First-principles data

La$_{2}$ZnGa$_{3}$Al$_{4}$ (P$\bar{4}$m2, tetragonal); DFT-HSE06; ΔE$_{f}$ -0.5 eV per atom
YMg$_{2}$Si$_{2}$ (C2/m, monoclinic); DFT-HSE06 (remark: doubtful: it includes the strain energy of another functional's geometry); ΔE$_{f}$ -0.4 eV per atom
SnPb2SiO8 (Immm); DFT-PBEsol; ΔE$_{f}$ -1.4 eV per atom
NbRu5Si4 (P4/mmm); WC; ΔE$_{f}$ -0.6 eV per atom
Sc$_{2}$AsO (R$\bar{3}$m, rhombohedral); MACE-MPA-0 (machine-learned potential); ΔE$_{f}$ -2.0 eV per atom
FePt$_{3}$ (P4/mmm, tetragonal); DFT-PBEsol; ΔE$_{f}$ -0.2 eV per atom; vs lab value: FePt3 (Pm-3m): formation enthalpy = -82.78 kJ/mol, or -0.2145 eV/atom (high-temperature direct synthesis calorimetry)
ZnSbS (Pmn2$_{1}$, orthorhombic); DFT-PBEsol; ΔE$_{f}$ -0.2 eV per atom
TaTiSi (P-62m); mBEEF; ΔE$_{f}$ -0.6 eV per atom
Re3SnGe2 (P6/mmm); rSCAN (remark: doubtful: it includes the strain energy of another functional's geometry); ΔE$_{f}$ 0.4 eV per atom
ZrTaAl$_{4}$ (F$\bar{4}$3m, cubic); DFT-PBEsol; ΔE$_{f}$ -0.4 eV per atom
Cs$_{2}$BaMg$_{2}$S$_{4}$ (C2/m, monoclinic); DFT-PBEsol; ΔE$_{f}$ -1.5 eV per atom
Ni5Li (P4/mmm); DFT-r2SCAN; ΔE$_{f}$ 0.0 eV per atom
Zr$_{6}$PtAg (Pm$\bar{3}$, cubic); DFT-r2SCAN; ΔE$_{f}$ -0.3 eV per atom
ilmenite-type ZnTiO$_{3}$; BLYP; ΔE$_{f}$ -2.6 eV per atom; vs lab value: formation enthalpy = -309.1 kcal/mol (298 K)
In5B2AsSb6 (R3m); PET-OMat-S (machine-learned potential); ΔE$_{f}$ 0.2 eV per atom
Heusler HfPd2Sn (Fm-3m); vdW-DF3-opt2; ΔE$_{f}$ -0.7 eV per atom